Calculated properties

M-yttrium tantalate by HSE06 hybrid DFT → calculated electronic band gap 5.8 eV [measured: band gap = 5.0 eV (transmittance)]
tetragonal CuPt8 (I4/mmm) by r2SCAN meta-GGA → calculated electronic band gap 0.0 eV
monoclinic As3GeSi2 (Cm) by r2SCAN+D4 → calculated electronic band gap 0.5 eV
CaZnO2 (Pnma) by HSE06 hybrid DFT → calculated electronic band gap 3.8 eV
monoclinic Ag9Cu11 (Cm) by r2SCAN meta-GGA → calculated electronic band gap 0.0 eV
trigonal GeO4Si (P3121) by DD-r2SCANH with spin-orbit coupling → calculated electronic band gap 9.0 eV
NaErTi2O6 (Pmn21) by r2SCAN meta-GGA (remark: 4f levels left out) → calculated electronic band gap 2.9 eV
orthorhombic Ca2LaSi4 (Immm) by r2SCAN meta-GGA → calculated electronic band gap 0.0 eV